| compound | space group | system | method | remark | result | measured |
|---|---|---|---|---|---|---|
| InScO₃ | P3m1 | +2.4% (112̄0) biaxial strain, out-of-plane dimension fixed | GGA-PBEsol | doubtful | hole conductivity effective mass (directional harmonic mean) 1.271 mₑ | - |
| nitratine (NaNO3) | R-3c | +0.75% biaxial strain in the (11-20) plane | GGA-PBE | - | unit cell dimension a 5.186 Å; c 17.17 Å; mass density 2.131 g/cm³; average nearest-neighbor distance 1.503 Å; minimum distance from N to its nearest neighbors 1.268 Å; maximum first-shell N–neighbour separation r_max 1.268 Å | unstrained NaNO3 (calcite type, R-3c): a = 5.07, c = 16.81 Å (single crystal, Laue X-ray diffraction); unstrained NaNO3 (soda-niter, R-3c): density 2.261 g/cm³ |
| Ge7Si3 | R3m | +4.5% uniaxial strain along [0001] | GGA-PBEsol | - | volume per atom 23 Å^3/atom | - |
| antifluorite Rb₂S | - | - | GGA-PBE | - | mass density 2.801 g/cm³; average nearest-neighbor distance 3.393 Å; unit cell dimension a 7.837 Å; ⟨dNN⟩ (Rb site, 4-fold coordination) 3.393 Å | density 2912 kg/m³ (298 K), a = 7.65 Å |
| MnFeSi | P63/mmc | - | r2SCAN meta-GGA | - | net magnetization 1.4 μB per atom | - |
| Hg₃Zn₃SeTe₅ | P3m1 | - | r2SCAN meta-GGA | - | mass density 6.766 g/cm³; average nearest-neighbor distance 2.678 Å; unit cell dimension a 4.421 Å; c 21.97 Å; ⟨dNN⟩ (Se site, 4-fold coordination) 2.637 Å | - |
| CaMoS₂Cl | I4̄m2 | +3% [100] uniaxial strain | DFT-LDA | - | electronic DOS in a window of about ±0.2 eV centered on the Fermi energy 0.600 states/eV per atom; σ_uniaxial (tensile > 0) 1.922 GPa | - |
| MnTeO₃F | P2₁/c | - | PBE+U | - | computed Eg sampled on the k-grid (possibly larger than the full-zone gap, set to 0 when less than 0.1 eV) 0.87 eV | - |